Computed values

| Formula | Symmetry | System | Theory | Remark | Result | lab value |
|---|---|---|---|---|---|---|
| orthorhombic Ag<sub>2</sub>TaNbS<sub>6</sub> | Pmc2<sub>1</sub>, no. 26 | - | MACE-MPA-0 (machine-learned potential) | without LO-TO splitting | highest Γ-point phonon frequency 423 cm⁻¹ | - |
| tetragonal Ge<sub>2</sub>CO<sub>2</sub> | I-4m2, no. 119 | +0.5% equibiaxial strain in (001) | SevenNet-l3i5+D3(BJ) (machine-learned potential) | doubtful: it relaxed to a cell whose proportions differ from the given one's by over 8% | mean atomic volume 13 Å3/atom | - |
| cubic SrHg | Pm-3m, no. 221 | - | MACE-MPA-0 (machine-learned potential) | - | mean atomic volume 33 Å3/atom | volume 30.93 Å³/atom (diffraction) |
| hexagonal YCo<sub>5</sub> | P6/mmm, no. 191 | - | vdW-DF-C09 | - | N(E) within ~0.2 eV of E<sub>F</sub> 1.652 states/eV per atom; DOS spin polarization near E<sub>F</sub> -69.33 %; largest single-site spin moment (m<sub>max</sub>) 1.373 Bohr magnetons | ordered moment 1.72 μB (for Co, polarized neutron diffraction) |